DFT results

[r2SCAN+rVV10] trigonal YAgCdP2 [P3m1]: average volume per atom = 21 Å3/atom
[DFT-r2SCAN] tetragonal SrPbS2 [P4/mmm]: average volume per atom = 27 Å3/atom
[r2SCAN+rVV10] orthorhombic InGa2AlSb4 [Pmn21]: average volume per atom = 30 Å3/atom
[optB86b-vdW] monoclinic TaTe3 [P21/m]: average volume per atom = 28 Å3/atom
[DFT-r2SCAN] rhombohedral PbHfF6 [R-3]: average volume per atom = 21 Å3/atom
[r2SCAN+rVV10] hexagonal Na3As [P63/mmc]: average volume per atom = 24 Å3/atom; vs measured: volume 25.17 Å³/atom (diffraction)
[r2SCAN+rVV10] LiY3SiSe6S [P21]: average volume per atom = 22 Å3/atom
[DFT-r2SCAN] tetragonal KRu2P2 [I4/mmm]: average volume per atom = 20 Å3/atom
[DFT-r2SCAN] TaBeB [P-6m2]: average volume per atom = 10 Å3/atom
[DFT-r2SCAN] orthorhombic YRu2SiC [Cmcm]: average volume per atom = 15 Å3/atom
[DFT-r2SCAN] orthorhombic KCuSi2 [Ama2]: average volume per atom = 26 Å3/atom
[DFT-r2SCAN] monoclinic Ca3C3S [P21/m], no spin: average volume per atom = 18 Å3/atom
[DFT-r2SCAN] rhombohedral Ni4Ge3P9 [R3]: average volume per atom = 15 Å3/atom
[r2SCAN+rVV10] hexagonal Li2PdTe [P63/mmc]: average volume per atom = 18 Å3/atom
[DFT-r2SCAN] LiBa2(BO3)F2 [P-421m]: average volume per atom = 14 Å3/atom
[DFT-r2SCAN] rhombohedral LuHfW3Re [R3m]: average volume per atom = 18 Å3/atom
[DFT-HSE06] orthorhombic La3GaO6 [Cmc21]: average volume per atom = 16 Å3/atom
[DFT-r2SCAN] rhombohedral La2SF4 [R-3m]: average volume per atom = 16 Å3/atom
[DFT-HSE06] orthorhombic Ag2Te [Pbcm]: average volume per atom = 29 Å3/atom; vs measured: Ag2Te (P21/c): volume 22.58 Å³/atom (295 K, diffraction)
[DFT-r2SCAN] chalcopyrite CuGaTe2: average volume per atom = 27 Å3/atom
[DFT-PBEsol] rhombohedral Nb2In7C [R-3m]: average volume per atom = 21 Å3/atom
[DFT-r2SCAN] tetragonal Zr2GaSb3 [P-4m2]: average volume per atom = 23 Å3/atom
[HSE06+D3] rhombohedral HgCl [R3m]: average volume per atom = 27 Å3/atom; vs measured: HgCl (I4/mmm): volume 27.35 Å³/atom (diffraction)
[DFT-r2SCAN] hexagonal LaNi4Si [P-6m2]: average volume per atom = 14 Å3/atom